Simulation summary

Task: estimate the HSE06 result for a neutral As vacancy (next to 2 Ga and 2 In) in In3GaAl2As6 (Cm) (36-atom cell).
Answer: computed largest gap near E_F 0.831 eV and computed HOMO-LUMO gap 0.000 eV

When undoped Rb2TeI6 (P4/mnc) is measured, the optical gap is 1.43 eV (optical).
Q: What does sX-LDA give for I_Te[0] in vacancy-ordered double perovskite Rb2TeI6 (No. 128) (36-atom cell)?
A: The computed largest gap near E_F is 0.841 eV, the computed HOMO-LUMO gap is 0.841 eV, the M_tot per cell is 1 μ_B and the maximum site-projected spin moment is 0.306 μ_B.